Computed values

When Mg2AlTaO6 in Fm-3m is calculated with PBE, the volume is 11.1 Å³/atom. We ran r2SCAN on fluorite-type cobalt disilicide and found that its volume is 12.5 Å³/atom. When CoSi2 (Fm-3m) is measured, the volume is 12.87 Å³/atom (diffraction). We ran r²SCAN+D3(BJ) on InB7P8 in Pmm2, #25 (at 6 GPa) and found that its volume is 15.0 Å³/atom. When Ti6GaSn in P-6m2, #187 is calculated with PBE, the volume is 17.2 Å³/atom. When Ni4Cu3In7 in P3m1, #156 (at 5 GPa) is calculated with PET-OMat-S (machine-learned potential), the volume is 17.7 Å³/atom. When InS (indium monosulfide) in P63/mmc, #194 is calculated with PBE+D3(BJ), the volume is 26.4 Å³/atom. In experiments on InS (Pnnm), the volume is 23.29 Å³/atom (diffraction). When CuAl2 (copper dialuminide) in Amm2, #38 (at 1.5 GPa) is calculated with PBEsol, the volume is 16.0 Å³/atom. Experiment gives CuAl2 (I4/mcm) at ambient pressure a volume of 14.96 Å³/atom (diffraction). When ZnZr2NiIn in Cmmm, #65 (at 10 GPa) is calculated with PET-OMAD-S (machine-learned potential), the volume is 16.4 Å³/atom. When KLaRu2Se6 in P4/mmm, #123 is calculated with SevenNet-l3i5 (machine-learned potential), the volume is 24.2 Å³/atom. We ran PBE on Ti4GaC2Bi in P-6m2 (+0.75% uniaxial strain along [0001]) and found that its volume is 15.0 Å³/atom. We ran PBE on Ag3AuCu2Sn2 in Amm2, #38 (at 5 GPa) and found that its volume is 17.1 Å³/atom. We ran PBE on cubic perovskite lead metastannate and found that its volume is 13.9 Å³/atom. Measurements on PbSnO3 (Fd-3m) find a volume of 15.39 Å³/atom (diffraction).